First-principles data

crystal  symmetry  case  theory  remark  result  experiment
ordered MgS0.25Se0.5Te0.25  P3m1, no. 156  -  DFT-PBEsol  -  computed bandgap energy 1.37 eV  -
HfTi2VO8  Pm, no. 6  uniaxial [100] strain of +2.4%, laterally clamped  DFT-PBEsol  doubtful: the gap is so narrow that the bands may be crossed or inverted  computed bandgap energy 0.13 eV  -
sodium hexafluorophosphate  Fm-3m, no. 225  -  DFT-PBEsol  -  ν_VRH 0.317; polycrystalline P-wave velocity 3.888 km s⁻¹; S-wave velocity of the polycrystalline material 2.011 km s⁻¹; Debye temperature from elastic constants 270.4 K  -
ZrMoC2  P4/mmm, no. 123  -  DFT-r2SCAN  -  Debye temperature from elastic constants 722.8 K  -
ordered Sc0.5In0.5N  C2/m, no. 12  +0.5% isotropic strain within the (001) plane  PET-MAD-S 1.6 (machine-learned potential)  -  atomic volume 12.0 Å³/atom  -
Na2Ta4O11  R-3c  -  DFT-r2SCAN  -  atomic volume 12.1 Å³/atom  volume 11.99 Å³/atom (diffraction)
ordered WS0.25Te1.75  -  2D form  DFT-PBE  -  D(E) averaged from about 0.2 eV below to about 0.2 eV above E_F 0.186 states/eV per atom  -
Co2Li11  I-43m, no. 217  -  DFT-PBEsol  not the ground state  magnetization M 0.12 μB/atom  -
fcc titanium  -  -1.5% isotropic strain within the (110) plane  optB88-vdW  -  D(E) averaged from about 0.2 eV below to about 0.2 eV above E_F 1.675 states/eV per atom; average electron speed at the Fermi level 3.548 10⁵ m/s; mean biaxial stress (tension positive) -2.761 GPa  -
Ru3Cu2  P-3m1, no. 164  -  MACE-MPA-0 (machine-learned potential)  -  atomic volume 14.4 Å³/atom  -
CaBi2O4  Cmcm  -  PBE0@PBE  -  computed bandgap energy 2.58 eV  -
TiHfMoSi6  P2, no. 3  -  PET-MAD-S 1.6 (machine-learned potential)  -  Voigt–Reuss–Hill shear modulus 125.1 GPa; isotropic Young's modulus in the Voigt–Reuss–Hill (VRH) scheme 294.7 GPa; ν_VRH 0.178; polycrystalline P-wave velocity 7.098 km s⁻¹; S-wave velocity of the polycrystalline material 4.443 km s⁻¹; Debye temperature from elastic constants 600.4 K  -
VSnS4  P2/m, no. 10  -  PBE+D3(BJ)  -  magnetization M 0.12 μB/atom  -
MgNiAsCl  P-6m2, no. 187  -  SCAN  doubtful  largest on-site spin moment 1.206 μ_B  -
diindium tritelluride  -  2D form  PBEsol+D3(BJ)  -  workfunction 5.17 eV  -
TiSi6C7  R3m, no. 160  +1.5% isotropic strain within the (0001) plane  DFT-PBE  -  computed minimum direct band gap 1.508 eV  -